Calculated properties

Ti₂SnO₆ (space group Pbcn)
functional: r²SCAN+U+rVV10
mass per unit volume: 5.35 g/cm3
energy above the convex hull of competing phases: 10 meV per atom

Mg₅In₃ (space group Fmmm)
functional: r2SCAN
magnetization M: 0.00 μ_B/atom

AcAgBi2 (space group P4/nmm), (101) surface
functional: r²SCAN+rVV10
surface formation energy: 0.82 J/m^2

CoSb₂O₃Br₂ (space group P-1)
functional: r²SCAN+U+rVV10
modulus of rigidity (G): 11 GPa
modulus of elasticity: 28 GPa

PbSnTe₂ (space group R-3m), start: r²SCAN
functional: GW (G₀W₀@r²SCAN)
calculated band gap Eg: 0.75 eV

Ca2IrO5 (space group Pnma), (011) surface
functional: r²SCAN+rVV10
remark: perhaps lowered by a distortion
surface formation energy: 1.15 J/m^2

Hf3ZrC2 (space group R-3m), (0001) surface
functional: r2SCAN
surface formation energy: 2.43 J/m^2

wurtzite InP (space group P6₃mc)
functional: HSE06
calculated Eg^dir: 1.42 eV
experimental value: InP (P63mc): band gap = 1.42 eV (nanostructure, 300 K, photoluminescence)

LiMgAuSn (space group F-43m)
functional: r²SCAN+rVV10
magnetization M: 0.00 μ_B/atom

AgVO₂(SeO₃) (space group Pbcm)
functional: r²SCAN+U
magnetization M: 0.00 μ_B/atom

Rb₃BS₃ (space group P2₁/c)
functional: HSE06
calculated Eg^dir: 3.67 eV

Sr₂Mg(CO₃)₃ (space group P31c)
functional: HSE06
calculated band gap Eg: 6.42 eV

(113)-oriented Hf₂Co₇ surface (space group Fmmm)
functional: r2SCAN
surface formation energy: 2.51 J/m^2

(20-21)-oriented 6H-BaFeO₃ surface (space group P6₃/mmc)
functional: r2SCAN
surface formation energy: 1.07 J/m^2

Ga₄SnO₈ (space group C2/m)
functional: derived from DFT (r²SCAN)
Eg (r2SCAN starting point of G0W0): 2.91 eV

TiSn₂O₆ (space group P4₂/mnm)
functional: r2SCAN
formation energy from the elements: -2.32 eV atom⁻¹